Experimentally, LuVO4 (I41/amd) has a volume of 12.80 Å³/atom (298 K, diffraction). r2SCAN+U, at 300 K with vibrations gives scheelite-type lutetium vanadate in I41/a a volume at 300 K with vibrations by r2SCAN+U of 11.42 Å³ per atom.